First-principles data

[SevenNet-l3i5 (machine-learned potential)] GaRbCs2F6 (space group Fm-3m): volume = 20.3 Å³ per atom
[r²SCAN] TaKO3 (space group Amm2): volume = 12.7 Å³ per atom [experiment: TaKO3 (Pm-3m): volume = 12.69 Å³/atom (298 K, diffraction)]
[r²SCAN+D3(BJ)-ATM] ordered Mg0.75Zn0.25Te (space group P-43m): volume = 32.0 Å³ per atom
[r²SCAN] Ga2InZr (space group I-4m2): volume = 18.9 Å³ per atom